Calculated properties

MoO3 (Ima2) / r2SCAN, of the electrons alone, at long wavelengths / birefringence: 0.561 / refractive index: 2.340 [experiment: MoO3 (Pnma): refractive index 2.3]
Ge₃SiAs₄Se₄ (Pnn2, no. 34) / r2SCAN, of the electrons alone, at long wavelengths / birefringence: 0.429 / refractive index: 2.906
Tl2S (P31m) / r2SCAN, of the electrons alone, at long wavelengths / birefringence: 0.115 / refractive index: 3.469
BaHgO2 (Pnnm) / r2SCAN, of the electrons alone / birefringence: 0.178 / refractive index: 1.992
BaPtS₂ (barium platinum sulfide) (P4/mbm, no. 127) / r2SCAN, of the electrons alone, at long wavelengths / birefringence: 0.628 / refractive index: 2.819
LiInGe₂Se₄ (C2/m, no. 12) / r2SCAN, of the electrons alone, at long wavelengths / birefringence: 0.186 / refractive index: 3.825
InOBr (Pmmn) / r2SCAN, of the electrons alone, at long wavelengths / birefringence: 0.205 / refractive index: 1.962
cesium cadmium bromide (P6₃/mmc, no. 194) / r2SCAN, of the electrons alone, at long wavelengths / birefringence: 0.040 / refractive index: 1.818 [experiment: refractive index 1.76 (at 1000 nm, quoted in a review table)]
Ti₂O₃(C₄O₄) (Cmmm, no. 65) / r2SCAN, of the electrons alone, at long wavelengths / birefringence: 0.330 / refractive index: 2.156
Na₂SnSe₃ (sodium tin selenide) (Cc, no. 9) / r2SCAN, of the electrons alone, at long wavelengths / birefringence: 0.159 / refractive index: 2.125
ZrCl4 (Fdd2) / r2SCAN, of the electrons alone / birefringence: 0.119 / refractive index: 1.877
CsNaHfF₆ (cesium sodium hafnium fluoride) (P6₃mc, no. 186) / r2SCAN, of the electrons alone, at long wavelengths / birefringence: 0.002 / refractive index: 1.394